Computed values

[DFT (PBE)] Ag2InSn [Cmmm] (remark: without LO-TO splitting): highest phonon wavenumber at q = 0 (without LO–TO splitting) = 148 cm-1
[GW (G0W0 from PBE)] rhombohedral TiBaO3, [0001] axis strained by -1.5%, remaining dimensions unchanged: calculated lowest direct bandgap = 4.529 eV [expt.: unstrained TiBaO3 (tetragonal, P4mm): smallest direct gap 3.13 eV (single crystal, 298 K, from k^2 extrapolation, optical absorption edge)]
[DFT-LDA] monoclinic indium gallium aluminum antimonide (InGa2Al3Sb6) [Pm, #6]: electron band mass = 0.03 m_e
[rev-vdW-DF2] trigonal PbSi3C2Ge2 [P3m1, #156]: electronic DOS in a window of about ±0.4 eV centered on the Fermi energy = 0.254 states/eV per atom
[DFT (PBEsol)] Bi-V: volume = 29.9 A^3/atom [expt.: Bi (R-3m): volume 35.07 Å³/atom (78 K, diffraction)]
[DFT (r2SCAN)] orthorhombic intermetallic MnFe2Pt [Pmm2, #25], (100) in-plane biaxial strain of +2%: magnetization M = 2.51 μ_B/atom
[DFT-LDA] orthorhombic magnesium cadmium telluride (Mg3Cd5Te8) [Amm2, #38], ordered Amm2 structure with 54% unlike-atom pairs: calculated band gap Eg = 1.30 eV
[PET-OMat-S (machine-learned potential)] trigonal In6P5As [P3m1, #156]: elastic stiffness c44 = 25.73 GPa, ν_VRH = 0.270, empirical Vickers hardness estimate = 4.535 GPa, polycrystalline longitudinal sound velocity = 4.499 km s⁻¹, polycrystalline transverse sound velocity = 2.524 km s⁻¹, Debye temperature from elastic constants = 278.9 K
[HSE06@PBE] wurtzite GaAs [P63mc, #186], -0.75% uniaxial strain parallel to [11-20]: calculated lowest direct bandgap = 1.367 eV [expt.: unstrained GaAs (F-43m): band gap 1.35 eV (direct)]
[hybrid DFT (HSE06)] orthorhombic Li5PS4Cl2 [Amm2, #38], -0.75% uniaxial strain parallel to [010]: calculated lowest direct bandgap = 4.018 eV
[PW91] Hf3NbSe8, sheet (remark: doubtful: it includes the strain energy of another functional's geometry): E_form = -1.20 eV atom⁻¹
[DFT (PBEsol)] monoclinic manganese titanium molybdenum oxide (Mn2TiMoO7) [Cm, #8]: magnetization M = 0.91 μ_B/atom